Calculated properties

formula; symmetry; case; functional; remark; V/N [Å³ per atom]; experimental value
Pd-Sn-Bi compound Pd8Sn2Bi; C2/m, #12; +0.8% uniaxial strain along [100]; DFT (r2SCAN); -; 17.0; -
barium lanthanum niobium oxide (Ba2LaNbO6); C2/m, #12; -; DFT-PBEsol; -; 15.8; volume 16.10 Å³/atom (diffraction)
cadmium mercury telluride (Cd5Hg2Te7); R3m, #160; -; hybrid DFT (HSE06); -; 35.3; -
Mn-Pb compound Mn3Pb; Pm-3m, #221; -; DFT-PBEsol; not the ground state; 14.4; -
C18H8N4Se2; C2/m, #12; at 1 GPa; r2SCAN+D3(BJ); -; 9.8; -
Ga2Al3AsSb4; Cm, #8; -1% uniaxial strain along [010]; DFT-PBEsol; -; 27.6; -
MoCo4Cu; I422; -; DFT (r2SCAN); -; 12.5; -
lithium calcium silver chloride (LiCa2AgCl6); R3, #146; +2% biaxial strain in the (0001) plane; DFT-PBEsol; -; 24.0; -
zirconium platinum boride (Zr2Pt6B); Fm-3m, #225; -; DFT-PBEsol; -; 15.4; -
Ag-Ni-Cu-Al compound AgNiCuAl; Pmmm, #47; -; PET-OMat-S (machine-learned potential); -; 13.5; -
Ti3TaNb2GeSi2; Cm, #8; -; DFT (r2SCAN); -; 16.0; -
Gd2Rh3Al; R-3m; at 2.5 GPa; DFT (r2SCAN); -; 17.6; -
Pd-Cu-Pb compound Pd2CuPb; Pmmn, #59; -; DFT-PBEsol; -; 15.9; -
Ag-Cd compound AgCd5; I4/mcm, #140; -; DFT (r2SCAN); -; 22.0; -
Bi3O4Cl; P4/mmm; -; LAK; -; 18.2; Bi3O4Cl (C2/c): volume 18.66 Å³/atom (293 K, diffraction)
Cu-Pb compound Cu3Pb; Pmmn, #59; -; DFT (r2SCAN); -; 15.5; -
Ag3Au3O4; R-3m; +1.2% uniaxial strain along [0001]; DFT-PBEsol; -; 16.1; -
barium calcium bismuth fluoride (BaCaBiF); P4/nmm, #129; -; SOGGA; -; 29.2; -
Pd-Cu-In compound Pd2Cu3In2; C2/m, #12; -; DFT-PBEsol; -; 14.8; -
C16H8F2N2S2; P21/c; -; rVV10; -; 11.2; -
monoclinic NbTe2; C2/m; +4.5% biaxial strain in the (010) plane; DFT (r2SCAN); -; 29.6; unstrained NbTe2 (C2/m): volume 26.20 Å³/atom (diffraction)
Hf2Sn3S2Se8; P3m1, #156; +3% biaxial strain in the (0001) plane; rev-vdW-DF2; -; 26.0; -
C3H12GaN; R3m, #160; at 6 GPa; DFT (LDA); -; 6.7; C3H12GaN (R3m) at ambient pressure: volume 9.78 Å³/atom (150 K, diffraction)
RuIr; P-3m1; -; MACE-MPA-0 (machine-learned potential); -; 14.1; -
Li2Ba2AsBi; Pmma; -; hybrid DFT (HSE06); -; 30.3; -
Hg3SSe2; P3m1; +1% uniaxial strain along [0001]; MACE-MPA-0 (machine-learned potential); -; 29.8; -
Ga6N2P3As; P3m1, #156; -; PET-OMAD-S (machine-learned potential); -; 17.4; -
beryllium copper aluminum telluride (Be2CuAlTe4); I-42m, #121; -; SevenNet-l3i5 (machine-learned potential); -; 25.7; -
C6H8N2Se2; P21/c; -; rVV10; -; 11.5; -
Rh-Ni-Ag-In compound RhNiAgIn3; Amm2, #38; -1% biaxial strain in the (001) plane; DFT (r2SCAN); -; 16.9; -
BaCu2O2; I41/amd; -; rigid-ion Morse (force field); doubtful: it relaxed to a cell whose proportions differ from the given one's by over 8%; 16.0; volume 16.48 Å³/atom (diffraction)
lithium calcium yttrium sulfide (Li2CaY3S6); C2/m, #12; -; r2SCAN+SOC; -; 21.0; -